crystal & space group & case & functional & remark & result & expt. \\
\hline
Tl2ZrF6 & P-3m1 & at 7.5 GPa & DFT-r2SCAN & - & volume per atom 14.8 A^3/atom & - \\
SnPbSi$_2$Te$_6$ & P312 & - & DFT-HSE06 & - & computed electronic band gap 0.00 eV & - \\
In$_7$P$_5$As$_2$ & R3m & - & SevenNet-l3i5+D3(BJ) (machine-learned potential) & - & volume per atom 26.4 A^3/atom & - \\
InLaCuGa$_2$ & I$\bar{4}$m2 & - & MACE-MPA-0 (machine-learned potential) & - & incompressibility 73 GPa & - \\
Sr8RuIr3 & Pm-3m & +2% uniaxial strain along [111] & DFT-HSE06 & - & DOS within ~0.4 eV of E$_F$ 0.602 states/eV per atom; energy relative to the unstrained structure 0.496 meV atom⁻¹; σ (uniaxial, tension positive) 0.294 GPa & - \\
SnGe$_7$As$_8$Se$_8$ & P2 & - & rVV10 & - & conduction-band effective mass 0.31 m₀ & - \\
PSF$_3$ & Pmn2$_1$ & - & DFT (LDA) & - & hole effective mass (harmonic mean over directions) 1.621 m₀ & - \\
KMg$_4$As$_3$ & R$\bar{3}$m & - & PBEsol+D3 & - & lowest ω$_{opt}$(Γ) (< 0 if imaginary) 73.30 1/cm & - \\
In7P2As3Sb2 & R3m & -0.75% uniaxial strain along [1-100] & PET-OMat-S (machine-learned potential) & without LO-TO splitting & highest phonon wavenumber at q = 0 (without LO–TO splitting) 292 1/cm & - \\
HfNbN & Cmmm & - & r2SCAN+SOC & - & volume per atom 14.5 A^3/atom & - \\
Mg$_2$LaZn$_2$ & I4/mmm & -1% biaxial strain in the (110) plane & DFT-HSE06 & without LO-TO splitting & highest phonon wavenumber at q = 0 (without LO–TO splitting) 267 1/cm & - \\
Ba & Im-3m & +3% biaxial strain in the (001) plane, other dimensions held & HSEsol & - & computed electronic band gap 0.00 eV & unstrained Ba (Im-3m): band gap 0 eV (a metal, no gap) \\
LaAu$_2$Zn$_2$B & P4/mmm & - & DFT-r2SCAN & - & DOS within ~0.2 eV of E$_F$ 0.578 states/eV per atom; polarization-averaged intraband plasma energy 4.056 eV; ω$_p$ (basal plane) 4.585 eV; Drude plasma energy ħω_p along the c axis 2.702 eV; directionally averaged resistivity–mean free path product 15.20 10⁻¹⁶ Ω m²; in-plane ρλ product 11.90 10⁻¹⁶ Ω m² & - \\
Ta$_2$VN$_3$ & P$\bar{6}$2c & - & DFT-HSE06 & - & lowest ω$_{opt}$(Γ) (< 0 if imaginary) 156.8 1/cm & - \\
TiNiSi$_2$ & P4/nmm & - & DFT-HSE06 & - & incompressibility 145 GPa & - \\
CdIn$_2$HfO$_6$ & R3 & - & DFT-PBEsol & - & elastic stiffness c13 109.8 GPa; elastic stiffness c33 199.1 GPa; elastic stiffness c44 47.70 GPa; Poisson's ratio (Hill) 0.350; longitudinal sound velocity v$_l$ (polycrystalline) 5.407 km/s; polycrystalline transverse sound velocity 2.596 km/s & - \\